Calculated properties

Crystal	Symmetry	System	Functional	Remark	Result	experimental value
ZrSn2Se6	P-3m1	-	rVV10	-	second-order elastic constant C33 36.01 GPa; second-order elastic constant C44 8.61 GPa; Hill-averaged Poisson ratio 0.276	-
ZrTiPd	P4/nmm	-	r²SCAN-L	-	average DOS within approximately ±0.2 eV of the Fermi level 0.878 states/eV per atom	-
CaC2-II	C2/c	-	HSE06 hybrid DFT	-	computed E_g^dir 4.027 eV	-
P2 Pd2 Sr1	P4/mmm	-	DFT-LDA	-	volume per atom 17.0 Å³/atom	P2 Pd2 Sr1 (I4/mmm): volume 17.48 Å³/atom (diffraction)
Pt4 Ti3	I4/mmm	-	DFT (PBEsol)	-	volume per atom 15.6 Å³/atom	-
Au4 Ba1 La2 Sn4 Sr1	C2/m	-	DFT (PBEsol)	-	enthalpy of formation -0.80 eV per atom	-
Cd1 Mn1 Te2	P-4m2	-	DFT (PBEsol)	-	magnetization M 1.25 Bohr magnetons per atom	-
Ag2 Ti1	Cmmm	-	rVV10	-	magnetization M 0.47 Bohr magnetons per atom	-
Al7 As2 P2 Sb3	R3m	-	HSE06 hybrid DFT	-	volume per atom 24.8 Å³/atom	-
Ca3 Cu2 Mg2 P4	P-3m1	-	DFT-LDA	-	computed E_g^dir 1.197 eV	-
LiNb3O8	C2/c	-	MACE-MPA-0 (machine-learned potential)	-	G_H 47.96 GPa; aggregate Young's modulus Y (VRH) 121.4 GPa; Hill-averaged Poisson ratio 0.266; longitudinal wave speed c_L in a polycrystal 5.657 km/s; transverse elastic wave velocity in the polycrystal 3.196 km/s; Θ_D (elastic) 459.9 K	-
Ag1 Se1 Sr1 Te2 Y1	Cmcm	-	DFT (PBEsol)	-	volume per atom 27.6 Å³/atom	-
Hg1 K2 Se1	Fm-3m	-	vdW-DF2	-	bulk modulus B_0 21 GPa	-
Co1 Nb2 Ru1	P4/mmm	-	RPA@r²SCAN	-	enthalpy of formation -0.09 eV per atom	-
Ta2CTe2	R-3m	-	HSE03	-	average DOS within approximately ±0.2 eV of the Fermi level 0.192 states/eV per atom	-
ordered VMo0.25W0.75	Fmmm	-	r²SCAN+SOC	-	enthalpy of formation -0.07 eV per atom	-
O7 Si2 Sr1 Ti1	Cmcm	uniaxial strain ∥ [001]: +0.75%	DFT (PBEsol)	-	volume per atom 12.5 Å³/atom	-
Al1 B5 N6	R3	-	HSE06 hybrid DFT	-	computed VBM–CBM gap 6.57 eV	-
Cs3Rb5Se4	Pm	on the lattice of Cs3Rb5Te4	HSE06 hybrid DFT	-	mean nearest-neighbour distance 3.542 Å; mean radius of the first coordination shell around the selenium site 3.758 Å	-
ordered SnS1.75Se0.25	R3m	under an applied pressure of 4.5 GPa	DFT (PBEsol)	-	computed E_g^dir 0.636 eV	-
Ca2AuP	R3m	-	MS2	doubtful	directional harmonic mean hole mass ⟨1/m_h*⟩⁻¹ 0.648 m_e	-
C1 O2	Cc	-	r2SCAN meta-GGA	-	mean C-site bond distance (CN = 4) 1.390 Å	-
CsPbGaCl6	P312	-	DD-r²SCANH	-	computed VBM–CBM gap 6.40 eV	-
CaPdAlSi2	I-4m2	-	SevenNet-0 (machine-learned potential)	-	softest optical mode frequency at q = 0 (negative if unstable) -65.84 1/cm	-